When PbSrO3 (Pnma) is measured, the volume is 14.54 Å³/atom (diffraction).
Q: What does vdW-DF2 give for orthorhombic perovskite PbSrO₃?
A: The mean atomic volume is 16.3 Å³ per atom.

In experiments on Tl (P63/mmc), the volume is 28.04 Å³/atom (5 K, diffraction).
Q: What does BEEF-vdW give for hcp Tl?
A: The mean atomic volume is 33.3 Å³ per atom.

Measurements on CoHf (Pm-3m) find a volume of 15.84 Å³/atom (diffraction).
Q: What does MS2 give for B2 CoHf?
A: The mean atomic volume is 15.5 Å³ per atom.

In experiments on Pd (Fm-3m), the volume is 14.75 Å³/atom (diffraction).
Q: What does AM05 give for Pd (space group Fm-3m)?
A: The mean atomic volume is 14.5 Å³ per atom.

Q: What does vdW-DF3-opt2 give for alpha-Rh₂O₃?
A: The mean atomic volume is 10.6 Å³ per atom.

In experiments on CdSe (P63mc), the volume is 28.05 Å³/atom (diffraction).
Q: What does BLYP give for wurtzite CdSe?
A: The mean atomic volume is 31.5 Å³ per atom.

Experimentally, WNiO4 (P2/c) has a volume of 10.65 Å³/atom (diffraction).
Task: estimate the r2SCAN+D3 result for WNiO₄ (space group #13).
Answer: mean atomic volume 10.5 Å³ per atom

In experiments on Bi4Pb7Se13 (C2/m), the volume is 28.80 Å³/atom (300 K, diffraction).
Q: What does LAK give for Bi₄Pb₇Se₁₃ (space group #12)?
A: The mean atomic volume is 32.5 Å³ per atom.

In the lab, AgInSe2 (I-42d) shows a volume of 27.00 Å³/atom (diffraction).
Task: estimate the revPBE+D3 result for chalcopyrite AgInSe2 (space group I-42d).
Answer: mean atomic volume 27.4 Å³ per atom

As measured, CuEr2BaO5 (Pnma) has a volume of 13.53 Å³/atom (diffraction).
Q: What does HSE06 give for CuEr₂BaO₅ (space group #62)?
A: The mean atomic volume is 13.3 Å³ per atom.

Task: estimate the HSE06 result for Sn₂RbBr₅ (space group #140).
Answer: mean atomic volume 34.9 Å³ per atom

Experimentally, K2EuSiSe5 (P21/c) has a volume of 28.44 Å³/atom (171 K, diffraction).
Q: What does revPBE+D3 give for K2EuSiSe5 (space group P21/c)?
A: The mean atomic volume is 27.2 Å³ per atom.

When BaBr2 (Pnma) is measured, the volume is 33.90 Å³/atom (diffraction).
Task: estimate the PBEsol result for orthorhombic BaBr2 (space group Pnma).
Answer: mean atomic volume 32.7 Å³ per atom

As measured, ThOS (P4/nmm) has a volume of 17.62 Å³/atom (100 K, diffraction).
Task: estimate the HSE06 result for ThOS (space group P4/nmm).
Answer: mean atomic volume 17.6 Å³ per atom

As measured, OsAs2 (Pnnm) has a volume of 16.82 Å³/atom (diffraction).
Q: What does r²SCAN give for omeiite (OsAs₂)?
A: The mean atomic volume is 17.1 Å³ per atom.

Q: What does rVV10 give for EuSe₂ (space group #140)?
A: The mean atomic volume is 26.4 Å³ per atom.

Measurements on Rh (Fm-3m) find a volume of 13.75 Å³/atom (diffraction).
Q: What does PBE+D3 give for face-centered cubic Rh?
A: The mean atomic volume is 13.7 Å³ per atom.

Measurements on Rh2S3 (Pbcn) find a volume of 15.54 Å³/atom (diffraction).
Task: estimate the PBE result for Rh2S3 (space group Pbcn).
Answer: mean atomic volume 15.9 Å³ per atom

Experimentally, Fe2B (I4/mcm) has a volume of 9.24 Å³/atom (diffraction).
Q: What does r²SCAN give for CuAl2-type Fe₂B?
A: The mean atomic volume is 9.2 Å³ per atom.

Measurements on Os2La (Fd-3m) find a volume of 19.29 Å³/atom (diffraction).
Q: What does r²SCAN give for C14 Os₂La?
A: The mean atomic volume is 19.2 Å³ per atom.

Task: estimate the PBEsol result for Al2W3O12 (space group Pbcn).
Answer: mean atomic volume 15.6 Å³ per atom

Q: What does HSE06+D3 give for zinc-blende GaSb (space group #216)?
A: The mean atomic volume is 27.7 Å³ per atom.

In experiments on ZnAs (Pbca), the volume is 19.46 Å³/atom (100 K, diffraction).
Task: estimate the revPBE+D3 result for orthorhombic ZnAs.
Answer: mean atomic volume 18.7 Å³ per atom

In the lab, Pt3Lu (Pm-3m) shows a volume of 16.33 Å³/atom (diffraction).
Task: estimate the HSE06+D3 result for L12 Pt₃Lu (space group #221).
Answer: mean atomic volume 15.8 Å³ per atom

Experimentally, Ag2Gd (I4/mmm) has a volume of 21.84 Å³/atom (diffraction).
Task: estimate the optB88-vdW result for Ag₂Gd (space group #139).
Answer: mean atomic volume 22.1 Å³ per atom

Experiment gives NdB4 (P4/mbm) a volume of 10.56 Å³/atom (diffraction).
Task: estimate the rVV10 result for NdB₄ (space group #127).
Answer: mean atomic volume 10.9 Å³ per atom

Experiment gives LaVO4 (P21/c) a volume of 13.91 Å³/atom (diffraction).
Task: estimate the r²SCAN result for LaVO4 (space group P21/c).
Answer: mean atomic volume 13.9 Å³ per atom

In the lab, CuAlS2 (I-42d) shows a volume of 18.57 Å³/atom (diffraction).
Task: estimate the r2SCAN, at 300 K with vibrations result for chalcopyrite CuAlS2 (space group I-42d).
Answer: mean atomic volume 18.6 Å³ per atom

Q: What does r2SCAN+D4 give for In₃Ru (space group #136)?
A: The mean atomic volume is 22.3 Å³ per atom.

As measured, CrBr3 (R-3) has a volume of 25.74 Å³/atom (diffraction).
Task: estimate the r2SCAN+D3 result for rhombohedral CrBr₃ (remark: D3 may have made this false).
Answer: mean atomic volume 26.6 Å³ per atom

In experiments on MnS (F-43m), the volume is 21.95 Å³/atom (diffraction).
Task: estimate the vdW-DF2 result for beta-MnS.
Answer: mean atomic volume 22.1 Å³ per atom

In experiments on RhAs3 (Im-3), the volume is 18.86 Å³/atom (diffraction).
Task: estimate the BLYP result for RhAs3 (space group Im-3).
Answer: mean atomic volume 20.9 Å³ per atom